How well do first-principles methods describe Sr3CaIr2O9 (P21/c)?

Volume: calculated: r2SCAN meta-GGA 13.18 Å³/atom | lab: 13.20 Å³/atom (300 K, diffraction)